First-principles data

Compound & Space group & Method & Result & experiment \\
\hline
monoclinic Ca1 Mo1 O6 Ta1 & No. 4 & r²SCAN+U & volumetric mass density 5.93 g/cm3; formation energy ΔE$_{cp}$ relative to the most competing phases 97 meV/atom & - \\
rhombohedral Br6 Li1 Sb1 & No. 148 & r²SCAN+rVV10 & calculated E$_g$ (direct) 1.14 eV & - \\
trigonal Ga1 Lu1 O6 W1 & No. 149 & DD-r²SCANH with spin-orbit coupling & calculated electronic band gap 5.00 eV & - \\
rhombohedral Ba3 Nd2 O6 & No. 148 & r2SCAN & volumetric mass density 5.52 g/cm3 & - \\
rhombohedral Mo3 Si2 Ti3 & No. 155 & PBE & formation energy -0.48 eV per atom & - \\
tetragonal Mn1 S2 Zn1 & No. 122 & r2SCAN & largest altermagnetic band splitting 0.15 eV; altermagnetic (AM) stabilisation energy ΔE = min(E$_{non}$-AM) − min(E$_{AM}$) 50.9 meV per magnetic atom & - \\
trigonal C1 Hf2 Lu1 N1 & No. 156 & r2SCAN & maximum atomic magnetic moment μ$_{max}$ 0.05 μ_B; spontaneous magnetization 0.06 T; absolute value of the spin polarization at E$_F$ 68 %; energy of the lowest non-ferromagnetic order relative to the ferromagnetic state 7.8 meV per magnetic atom & - \\
hexagonal S1 Sb1 Ti2 & No. 194 & PBE & G-modulus 66 GPa; Young's modulus (Y) 166 GPa & - \\
PdCl3 & C2 & r²SCAN+rVV10 & volumetric mass density 3.84 g/cm3; formation energy ΔE$_{cp}$ relative to the most competing phases 50 meV/atom; cohesive energy per atom 2.68 eV per atom & - \\
tetragonal F4 Li1 Mn1 & No. 109 & r²SCAN+U & formation energy -2.94 eV per atom & - \\
monoclinic Cu2 Li3 O4 & No. 12 & r²SCANh & mean atomic volume 9.5 Å³ per atom & volume = 9.74 Å³/atom (diffraction) \\
Föppl-structure Li$_2$O$_2$ & - & r2SCAN & volumetric mass density 2.39 g/cm3; formation energy ΔE$_{cp}$ relative to the most competing phases -34 meV/atom; cohesive energy per atom 3.74 eV per atom & density = 2.31 g/cm³ \\